formula & space group & case & functional & result & expt. \\
\hline
CaAlGa3O7 & P1 & +1% uniaxial strain along [010] & hybrid DFT (HSE06) & calculated minimum direct energy gap 4.764 eV; strain energy E$_{s}$ 0.354 meV atom⁻¹; longitudinal stress in uniaxial tension (+) or compression (−) 0.739 GPa & - \\
beta-NaFeO2-type zinc germanium dinitride & - & +2.25% biaxial strain in (001), no Poisson relaxation & SOGGA11 & calculated minimum direct energy gap 1.867 eV & unstrained ZnGeN2 (Pna21): band gap 3.4 eV (photoluminescence) \\
AlGaN2 & Pmn21 & - & hybrid DFT (HSE06) & calculated minimum direct energy gap 4.268 eV & - \\
BAl$_{2}$N$_{3}$ & Cc & biaxially strained by -2% in the (100) plane & r2SCAN+D4 & calculated minimum direct energy gap 3.937 eV & - \\
Sn$_{2}$TiS$_{3}$Se$_{3}$ & P3m1 & at 2 gigapascals & HSE06+D3(BJ) & calculated minimum direct energy gap 0.962 eV & - \\
FrHO & Cmc21 & - & hybrid DFT (HSE06) & calculated minimum direct energy gap 4.552 eV & - \\
InGa$_{3}$AlP$_{5}$ & R3m & - & HISS+SOC & calculated minimum direct energy gap 2.317 eV & - \\
Rb2OsO2F4 & C2/m & - & r2SCAN+D3(BJ)-ATM & calculated minimum direct energy gap 1.656 eV & - \\
K$_{2}$AcSbSe$_{4}$ & P2/m & at the lattice parameters of K$_{2}$AcSbTe$_{4}$ & hybrid DFT (HSE06) & calculated minimum direct energy gap 1.778 eV & - \\
half-Heusler ScPtSb & - & biaxially strained by -3% in the (110) plane & TPSSh & calculated minimum direct energy gap 1.310 eV & - \\
ordered Cs$_{0.5}$Rb$_{0.5}$I & P4/mmm & - & DD-r2SCANH & calculated minimum direct energy gap 6.129 eV & - \\
CdSbP & C2 & +1.5% [100] uniaxial strain, lateral dimensions fixed & hybrid DFT (HSE06) & calculated minimum direct energy gap 1.349 eV; strain energy E$_{s}$ 1.426 meV atom⁻¹; longitudinal stress in uniaxial tension (+) or compression (−) 1.126 GPa & - \\
KCuO & I4/mmm & - & hybrid DFT (HSE06) & calculated minimum direct energy gap 2.864 eV & - \\
CdRh$_{2}$O$_{4}$ & Fd$\bar{3}$m & at the lattice parameters of ZnRh$_{2}$O$_{4}$ & DD-RSH-CAM & calculated minimum direct energy gap 3.879 eV & - \\
Li$_{2}$KI$_{3}$ & P$\bar{4}$m2 & at 4 gigapascals & hybrid DFT (HSE06) & calculated minimum direct energy gap 5.271 eV & - \\
rhombohedral Bi2Te3 & R-3m & -3.6% uniaxial strain along [1-100] & HISS & calculated minimum direct energy gap 0.967 eV & unstrained Bi2Te3 (R-3m): smallest direct gap 0.18 eV \\
CsSnO6I & P312 & - & hybrid DFT (HSE06) & calculated minimum direct energy gap 4.408 eV & - \\
SrY$_{2}$F$_{8}$ & C2/m & -0.5% uniaxial strain parallel to [001] & HLE16 & calculated minimum direct energy gap 8.302 eV & - \\
InAl$_{3}$SbAs$_{3}$ & P3m1 & biaxially strained by -3% in the (10$\bar{1}$0) plane & N12 & calculated minimum direct energy gap 0.331 eV & - \\
Be$_{2}$Zn$_{3}$SSe$_{4}$ & R3m & at 6 gigapascals & hybrid DFT (HSE06) & calculated minimum direct energy gap 3.256 eV & - \\
NiAs-type magnesium telluride & P6$_{3}$/mmc & - & TPSSh & calculated minimum direct energy gap 2.801 eV & MgTe (F-43m): band gap 3.6 eV \\
AlP & P42/mnm & +1.5% biaxial strain in the (100) plane & hybrid DFT (HSE06) & calculated minimum direct energy gap 2.356 eV & unstrained AlP (zincblende, F-43m): smallest direct gap 3.62 eV (300 K, excitonic gap, photoluminescence) \\
Rb2Li2OBr2 & I4/mmm & - & DFT (r2SCAN) & calculated minimum direct energy gap 2.514 eV & - \\
Al5Sb3Se3 & Pmm2 & - & hybrid DFT (HSE06) & calculated minimum direct energy gap 1.495 eV & - \\
CuAu-type copper indium disulfide & - & biaxially strained by +2% in the (100) plane & hybrid DFT (HSE06) & calculated minimum direct energy gap 1.080 eV; strain energy E$_{s}$ 6.687 meV atom⁻¹; ⟨σ$_{∥}$⟩ (tension positive) 2.448 GPa & unstrained CuInS2 (chalcopyrite, I-42d): band gap 1.5 eV \\
CuAu-type In$_{0.5}$Ga$_{0.5}$P & - & -1% uniaxial strain parallel to [001] & hybrid DFT (HSE06) & calculated minimum direct energy gap 1.831 eV & unstrained In0.5Ga0.5P (alloy, F-43m): band gap 1.9 eV (298 K, direct, random alloy (disordered Ga/In)) \\
Ag$_{2}$B$_{2}$TeS$_{2}$Se & C2 & biaxially strained by +3.6% in the (001) plane & DFT-PBEsol & calculated minimum direct energy gap 1.303 eV & - \\
CsRbHCl & R3m & +1.6% biaxial strain in the (0001) plane & LC-ωPBE & calculated minimum direct energy gap 9.693 eV; strain energy E$_{s}$ 1.021 meV atom⁻¹; ⟨σ$_{∥}$⟩ (tension positive) 0.286 GPa & - \\
B2Cl3I3 & Pm & at 3 GPa & evGW0@r2SCAN & calculated minimum direct energy gap 5.060 eV & - \\
magnesium carbodiimide & I$\bar{4}$2d & - & hybrid DFT (HSE06) & calculated minimum direct energy gap 5.740 eV & - \\
GeSi7 & R3m & - & DFT-PBEsol & calculated minimum direct energy gap 1.257 eV & - \\
MgTeO$_{4}$ & I$\bar{4}$ & at the lattice parameters of MgSeO$_{4}$ & revTPSS & calculated minimum direct energy gap 3.356 eV & - \\